Formula  Symmetry  System  Functional  Remark  Result  measured
AlSH  P-6m2  -  r2SCAN meta-GGA  -  theoretical energy gap 0.0 eV  -
Hg7Se6Te  No. 160  pressure: 1 GPa  HSE12  -  theoretical energy gap 0.0 eV  -
Al6PAs3Sb2  No. 156  -  r2SCAN meta-GGA  -  hole effective mass mh* harmonically averaged over directions 0.290 mₑ  -
ordered Cd0.5Zn0.5Se0.5Te0.5  No. 24  pressure: 6 GPa  HSE06 hybrid DFT  -  longest Cd–neighbour distance in the first coordination sphere 2.719 Å; volume change -9.396 %  -
Hf3N4  C2/m  -2.25% biaxial strain in the (001) plane  DFT (PBEsol)  doubtful  direction-averaged optical dielectric constant 10.50; long-wavelength index of refraction (isotropic average) 3.240  -
CoSnSi  No. 216  -  DFT (PBEsol)  -  lowest ω_opt(Γ) (< 0 if imaginary) 230.0 cm⁻¹; mean free path le of conduction electrons at room temperature 5.929 nm  -
Mg3NiSc4  No. 229  -  BEEF-vdW  -  ΔHf -0.1 eV/atom  -
SrN2  No. 15  -  HSE06 hybrid DFT  without LO-TO splitting  highest-frequency Γ mode without LO–TO splitting 1659 cm⁻¹  -
CdPb5S2Se4  P1  -  MACE-MPA-0 (machine-learned potential)  -  ΔHf -0.5 eV/atom  -
PdSe2Cl6  No. 2  pressure: 4 GPa  r2SCAN+D3(BJ)  without LO-TO splitting  highest-frequency Γ mode without LO–TO splitting 410 cm⁻¹  -
tetragonal zircon BiVO4  No. 141  +1.5% biaxial strain parallel to (001)  HISS  -  theoretical energy gap 4.5 eV  -
BeCd2Se3  No. 156  -  r2SCAN+D3(BJ)-ATM  -  volume 24 Å³/atom  -
ordered In0.25Al0.75P0.5Sb0.5  No. 160  -  DFT (PBEsol)  -  ΔHf -0.2 eV/atom  -
MnP-type NiGe  -  uniaxial strain ε = +3% along [010]  DFT (PBEsol)  -  electron-phonon coupling strength λ 0.194; mean free path le of conduction electrons at room temperature 14.43 nm  -
ordered In0.75Ga0.125Al0.125Sb  No. 160  -  DFT (PBEsol)  -  bulk modulus K 45 GPa  -
ZrTaGa  No. 129  -  DFT-LDA  -  volume 18 Å³/atom  -
Rb2SrOsO6  No. 225  -  AM05  -  theoretical energy gap 1.1 eV  -
Ni2AuSn2  No. 156  -  DFT-LDA  -  ΔHf -0.3 eV/atom  -
zinc-blende GaSb  F-43m  +1.5% biaxial strain in the (110) plane  r2SCAN meta-GGA  -  calculated density 5.393 g/cc; nearest-neighbor distance averaged over all atoms 2.666 Å; shortest center-to-vertex distance in the Ga coordination polyhedron 2.666 Å; longest Ga–neighbour distance in the first coordination sphere 2.685 Å; lattice strain perpendicular to the (110) planes -0.722 %  unstrained GaSb (cubic, F-43m): density 5.61 g/cm³
CrZrAs2  No. 164  -  DFT-LDA  -  mean density of states in a window of roughly ±0.4 eV centred on EF 0.557 states/eV per atom; maximum local spin moment 2.539 μB  -
Ba2CoAuN  No. 123  -  PET-OMat-S (machine-learned potential)  -  lowest ω_opt(Γ) (< 0 if imaginary) 44.98 cm⁻¹  -
ordered Si0.5Ge0.5  No. 156  pressure: 6 GPa  DFT (PBEsol)  -  lowest ω_opt(Γ) (< 0 if imaginary) 54.48 cm⁻¹  -
orthorhombic BaSiO3  -  -  DFT (PBEsol)  -  direction-averaged optical dielectric constant 3.062; long-wavelength index of refraction (isotropic average) 1.750  refractive index 1.67
ZrCuSiAs-type CeCuOSe  -  using the CeCuOTe cell parameters  PBEsol+SOC  -  theoretical energy gap 0.0 eV  -
Rh2Cd3AuZn6  No. 107  -  r2SCAN+SOC  doubtful: the cell and its end members may not have kept one structure  energy relative to the composition-weighted average of RhAu2Zn3 and RhCd2Zn3 in their P4/mmm forms -12.09 meV per atom  -
Pb3SeTe2  No. 164  -  WC  -  ΔHf -0.5 eV/atom  -
TaVN2  P321  -  SG4  -  volume 10 Å³/atom  -
NiPtAl2  No. 123  uniaxially strained by +1.6% along [001], zero transverse strain  HSE06 hybrid DFT  -  lowest ω_opt(Γ) (< 0 if imaginary) 82.63 cm⁻¹  -
1T-SnSe2  -  -  rVV10  -  volume 27 Å³/atom  volume 25.73 Å³/atom (diffraction)
Ti4PtZn  No. 65  using the Hf4PtZn cell parameters  BLYP  -  mean density of states in a window of roughly ±0.2 eV centred on EF 1.016 states/eV per atom  -
BaTiRhP2  No. 22  -  HSE06 hybrid DFT  -  volume 21 Å³/atom  -
Ni2Ge  No. 194  -2% biaxial strain parallel to (0001)  r2SCAN meta-GGA  -  mean density of states in a window of roughly ±0.2 eV centred on EF 0.574 states/eV per atom; elastic strain energy 13.68 meV per atom; direction-averaged in-plane stress σip (positive for tension) -9.502 GPa  -